[PBEsol] shandite-type Ni3In2Se2, +1% strain along the [1-100] axis, no transverse cell relaxation: density of states within about 0.2 eV of the Fermi level = 0.543 states/eV per atom, energy relative to the unstrained cell = 0.618 meV/atom, uniaxial stress, positive in tension = 1.284 GPa
[HSE06] Pt2CoAl3 (P4/mmm, no. 123): density of states within about 0.2 eV of the Fermi level = 0.227 states/eV per atom
[MS2] Ta3Os (Pm-3n, no. 223), uniaxially strained by +1.5% along [110]: density of states within about 0.2 eV of the Fermi level = 0.586 states/eV per atom
[r2SCAN-L] In4BPSb4 (R3m, no. 160): density of states within about 0.2 eV of the Fermi level = 0.126 states/eV per atom
[LDA] zinc blende MnTe, (111) biaxial strain, ε = +0.75%: density of states within about 0.2 eV of the Fermi level = 0.857 states/eV per atom, mean Fermi velocity = 2.812 10⁵ m/s, spin polarisation near the Fermi level = -42.54 %, largest spin moment on one atom = 3.961 μB, magnetocrystalline anisotropy (positive for an easy axis) = -0.037 meV/atom, magnetocrystalline anisotropy per volume (positive for an easy axis) = -0.213 MJ/m³ [measured: unstrained MnTe (P63/mmc): ordered moment = 4.35 μB (single crystal, for Mn, single-crystal neutron diffraction at 90 K)]
[LDA] Hf3Mo2C2N3 (R3m, no. 160), 7.5 GPa: density of states within about 0.2 eV of the Fermi level = 0.395 states/eV per atom
[optB88-vdW+SOC] Fe2CoMn3 (P2/m, no. 10), same cell size and shape as Fe2CoPt3: density of states within about 0.2 eV of the Fermi level = 1.681 states/eV per atom, largest spin moment on one atom = 3.332 μB, largest orbital moment on one atom, in size = 0.101 μB
[PBEsol] MgLa2CoCd (P4/mmm, no. 123): density of states within about 0.2 eV of the Fermi level = 0.857 states/eV per atom